Calculated properties

When MgCO3 (R-3c) is measured, the bulk modulus is 113.8 GPa (calcite-type rhombohedral, acoustic measurement). With optB86b-vdW, Reuss's bound, as under hydrostatic pressure, we obtain for calcite-type magnesium carbonate a bulk modulus B of 107 GPa.
With MS2, we obtain for LaAu (space group Pnma) a formation energy of -0.79 eV per atom.
In the lab, Al2O3 (R-3c) shows a volume of 8.53 Å³/atom (diffraction). With AFQMC, we obtain for α-Al2O3 (space group R-3c) (on the r2SCAN structure) (remark: in a supercell of 10 atoms, carried to the infinite crystal by the RPA) a cell volume per atom of 8.6 A^3/atom.
In the lab, Fe2O3 (R-3c) shows a smallest direct gap of 2.58 eV (corundum, photoelectrochemical spectral response). With vdW-DF2, we obtain for α-ferric oxide (space group R-3c) a calculated minimum vertical gap between the valence and conduction bands of 0.57 eV.
Experiment gives Mn7SiO12 (I41/acd) a = 9.44, c = 18.76 Å (braunite). With DFT-PBE, we obtain for Mn7SiO12 (space group I41/acd) a unit-cell edge length a of 9.530 Å and a unit-cell edge length c of 18.710 Å.
With r2SCAN+rVV10, we obtain for xenotime terbium phosphate a bulk modulus B of 161 GPa.
Calculations on half-Heusler zirconium nickel tin (space group F-43m) with DFT (LDA) yield an elastic stiffness c33 of 276 GPa, an elastic stiffness c44 of 75.4 GPa and an elastic stiffness c66 of 75.4 GPa.
Experiment gives Hg3AsS4Cl (P63mc) a band gap of 2.41 eV (optical absorption). With TASK, we obtain for Hg3AsS4Cl (space group P63mc) (with r2SCAN cell and atomic positions) a calculated band gap of 2.30 eV.
When K2WO4 (C2/m) is measured, a = 12.39, b = 6.105, c = 7.56 Å (crystal structure determination, on the paper's own axes). Calculations on potassium tungstate (space group C2/m) with optB86b-vdW yield a unit-cell edge length a of 12.353 Å, a length of lattice vector b of 6.070 Å, a unit-cell edge length c of 7.527 Å and a unit cell parameter beta of 115.58 deg.
Experiment gives NaF (Fm-3m) a band gap of 11.6 eV (NaCl structure). With HISS, we obtain for rock-salt sodium fluoride (with r2SCAN cell and atomic positions) a calculated minimum vertical gap between the valence and conduction bands of 9.91 eV.
With optB88-vdW, we obtain for praseodymium aluminate (space group R-3c) a formation energy of -3.57 eV per atom.
With PET-OMATPES (a learned potential that was trained on r2SCAN), at its own relaxed structure and not DFT's, we obtain for L21 Ru2MnSi a cell volume per atom of 12.7 A^3/atom.